With r²SCAN, we obtain for SnO$_2$ in Pbca, orthorhombic an average volume per atom of 12.7 A^3/atom. Experiment gives SnO2 (P42/mnm) a volume of 11.92 Å³/atom (diffraction).
With AM05, we obtain for Hf$_2$BiN in R3m, rhombohedral a theoretical energy band gap of 0.00 eV.